DFT results

V₈Rh (I4/mmm, #139)
functional: hybrid DFT (HSE06)
calculated E_gap: 0.0 eV

VTi₂SiC₄ (P3m1, #156), on the lattice of TaTi2SiC4
functional: AM05
calculated E_gap: 0.0 eV

Ba₂CuZn (R3m, #160), at 3 GPa
functional: rev-vdW-DF2
calculated E_gap: 0.0 eV

Mg₃SSe₂ (Immm, #71)
functional: PET-OMat-S (machine-learned potential)
volume per atom: 20 Å^3/atom

ordered Sn₀.₇₅Si₀.₂₅O₂ (R3̄, #148)
functional: DFT (r2SCAN)
electron band mass: 0.21 m₀

La₃Y₂LuSb₃Bi₃ (Cm, #8)
functional: hybrid DFT (HSE06)
calculated E_gap: 0.0 eV

Ru₂W₃CN₄ (P3m1, #156)
functional: PBEsol+DMFT
calculated E_gap: 0.0 eV

SrBi₂O₆ (P3̄1m, #162), +3% biaxial strain in the (10-10) plane
functional: r2SCAN+SOC
E(ε) − E(0): 10.59 meV per atom
half-trace of the in-plane stress tensor (compression negative): 3.431 GPa

MgCd₂S₂Te (P3m1, #156)
functional: TASK
harmonic average of the effective mass of holes over crystal directions: 0.386 m₀

K₃Ta₂BiO₉ (P3̄m1, #164)
functional: MACE-MPA-0 (machine-learned potential)
polycrystalline shear modulus in the Voigt-Reuss-Hill approximation: 94.80 GPa
E_VRH: 232.4 GPa
elastic stiffness c11: 262.9 GPa
elastic stiffness c12: 73.77 GPa
elastic stiffness c13: 89.09 GPa
elastic stiffness c33: 241.4 GPa

CuAl₃P₂S₂ (P4̄m2, #115)
functional: DFT (r2SCAN)
lowest zone-centre optic mode frequency (negative when imaginary): 81.15 cm⁻¹
directionally averaged lattice thermal conductivity κ_L at 300 K: 11.90 W/mK
lattice contribution to the thermal conductivity normal to the c axis at 300 K: 14.55 W/mK
c-axis lattice thermal conductivity at 300 K: 6.608 W/mK
average κ_L at 300 K (isotopically pure): 11.95 W/mK

Si₂Ge₃C (Imm2, #44)
functional: hybrid DFT (HSE06)
volume per atom: 18 Å^3/atom

hcp hafnium
functional: hybrid DFT (HSE06)
volume per atom: 23 Å^3/atom
experiment: volume 22.35 Å³/atom (diffraction)

TiPtAu₂ (Cmcm, #63)
functional: EAM (force field)
volume per atom: 17 Å^3/atom

Mg5S4Se (I4/mmm)
functional: BEEF-vdW
volume per atom: 19 Å^3/atom

ordered LuIn₁.₅Ga₁.₅N₄ (P3m1, #156), on the lattice of Sc2In3Ga3N8
functional: hybrid DFT (HSE06)
remark: without LO-TO splitting
highest phonon wavenumber at q = 0 (without LO–TO splitting): 752 cm⁻¹